crystal, space group, case, method, calculated smallest direct gap [eV], lab value
rutile-type ZrO₂, -, -, WC, 3.603, "ZrO2 (monoclinic, P21/c): smallest direct gap = 5.3 eV (electron energy loss spectroscopy)"
ordered Ge₁.₅Si₁.₅N₄, P6̄, uniaxially strained by -2% along [0001], HSE06@PBE, 4.399, -